First-principles data

Calculations on InB$_2$NSb$_2$ (#156) with HSE06 yield a lowest ω$_{opt}$(Γ) (< 0 if imaginary) of 67.66 cm-1.
Calculations on HgKNO$_3$Cl$_2$ (#194) with PBEsol (remark: doubtful) yield a harmonic mean of the directional hole effective masses of 9.211 m_0.
Calculations on In$_2$Si$_2$S$_5$O (#8) with r2SCAN yield an E$_{form}$ of -0.89 eV per atom.
Calculations on C$_{10}$H$_{20}$MgO$_{12}$ (#2) (P = 0.5 GPa) with r2SCAN yield a calculated energy band gap of 3.36 eV.
Calculations on PtGe$_3$Ni$_2$Si$_3$ (#38) (P = 8 GPa) with r2SCAN yield a longest Ni–X distance (X = first-shell neighbor) of 2.753 angstrom and a ΔV/V$_0$ of -6.766 %.
With SevenNet-0 (machine-learned potential), we obtain for ZnY$_3$N (#123) an elastic tensor component C$_{44}$ of 20.27 GPa, a Poisson's ratio (Voigt–Reuss–Hill average) of 0.345, an isotropic aggregate V$_P$ of 4.116 km/s, an isotropic aggregate V$_S$ of 2.002 km/s and a Θ$_D$ (elastic) of 240.7 K.
With LDA, we obtain for Zr5VC6 (C2/m) a calculated energy band gap of 0.00 eV.
Calculations on InV$_2$O$_6$ (#12) (+1.5% (001) biaxial strain) with r2SCAN yield a volume per atom of 11.6 Å³ per atom.
With r2SCAN, we obtain for ScLaO$_3$ (#74) (in the unit cell of LaYO$_3$) a G$_H$ of 34.78 GPa, an E$_{VRH}$ of 91.21 GPa, a Poisson's ratio (Voigt–Reuss–Hill average) of 0.311, an isotropic aggregate V$_P$ of 5.049 km/s and an isotropic aggregate V$_S$ of 2.643 km/s.
With HSE06, we obtain for hexagonal Pd$_2$Ge a calculated energy band gap of 0.00 eV.
Calculations on ordered Hg$_{0.6}$Zn$_{0.4}$S (#160) with GAM yield a calculated energy band gap of 0.35 eV.
Calculations on ordered Ta$_{1.5}$Nb$_{0.5}$WAg (#25) (P = 3 GPa) with HSE12 yield a near-Fermi-level density of states (DOS, window half-width ≈ 0.2 eV) of 0.613 states/eV per atom.
Calculations on FeCuO$_2$ (#12) with PBEsol yield a volume per atom of 10.9 Å³ per atom. Measurements on FeCuO2 (R-3m) find a volume of 11.41 Å³/atom (diffraction).
Calculations on Cd$_4$OS$_3$ (#31) (+3% uniaxial strain parallel to [100]) with PBEsol yield an electron effective mass of 0.09 m_0.
With SCAN+rVV10, we obtain for Cs$_2$GeClBr$_3$ (#71) an electron effective mass of 0.18 m_0.
Calculations on AuAgRb$_8$Br$_6$ (#71) with r2SCAN+rVV10 yield a calculated energy band gap of 2.51 eV.
Calculations on ICl$_3$ (#2) with HSE06+D3 yield a unit-cell parameter a of 5.622 angstrom, a cell length b of 5.969 angstrom, a c lattice constant of 8.549 angstrom, a volumetric mass density of 2.891 g/cm^3, an average nearest-neighbor distance ⟨d$_{NN}$⟩ of 2.437 angstrom and a minimum distance from I to its nearest neighbors of 2.345 angstrom. When ICl3 (P-1) is measured, a = 5.48 Å (X-ray diffraction, on the paper's own axes) and the density is 3.202 g/cm³ (269 K).
Calculations on Sn$_2$Mn$_2$La (#139) with MS-PBEl (remark: not the ground state) yield a near-Fermi-level density of states (DOS, window half-width ≈ 0.2 eV) of 0.704 states/eV per atom, a spin polarisation near the Fermi level of -55.69 % and a maximum spin magnetic moment on a single atom of 3.786 μ_B.
Calculations on MoNb$_2$O$_8$ (#35) (+3% (001) biaxial strain) with r2SCAN (remark: doubtful: two programs disagree under PBEsol) yield an E(ε) − E(0) of 35.81 meV/atom.
With GW (G0W0@r2SCAN), we obtain for Zn$_3$Pb$_2$S$_5$ (#160) (P = 6 GPa) a calculated energy band gap of 0.99 eV.
Calculations on CrPt2Cd (P4/mmm) (on the lattice of CrPt2Ag) with PBEsol yield an isotropic aggregate V$_S$ of 2.441 km/s and a Θ$_D$ (elastic) of 332.9 K.
With r2SCAN, we obtain for ordered Ge$_{0.6}$Si$_{0.4}$ (#74) a volume per atom of 21.6 Å³ per atom.
Calculations on NbScO$_4$ (#65) (+0.8% uniaxial strain parallel to [100]) with r2SCAN yield an electron effective mass of 0.86 m_0.
With HSE06, we obtain for K$_4$F$_3$Br (#47) an E$_{form}$ of -2.49 eV per atom.
Calculations on InKCs$_2$Cl$_4$ (#8) with SevenNet-0 (machine-learned potential) yield a lowest ω$_{opt}$(Γ) (< 0 if imaginary) of 23.38 cm-1.
Calculations on C$_8$H$_{12}$O$_4$ (#2) with HSE06+D3(BJ) yield a calculated minimum direct energy gap of 5.139 eV.
With MS1, we obtain for MnAs$_2$O$_6$ (#162) (up-up-down magnetic order) a net magnetic moment μ of 0.19 μB per atom.
Calculations on Al$_2$NbZr$_3$C$_2$ (#156) (+1% (0001) biaxial strain) with WC yield a volume per atom of 16.6 Å³ per atom.
With PBEsol, we obtain for Co4Pt5 (I4/mmm) a volume per atom of 13.2 Å³ per atom.
With r2SCAN, we obtain for Ru$_2$ScBP (#63) a volume per atom of 14.2 Å³ per atom.
Calculations on BiScNa$_2$Se$_2$S$_2$ (#10) (+1.5% (001) biaxial strain) with HSE06 yield a calculated energy band gap of 2.36 eV.
With RPA@r2SCAN, we obtain for CS$_2$ (#194) an E$_{form}$ of 1.74 eV per atom.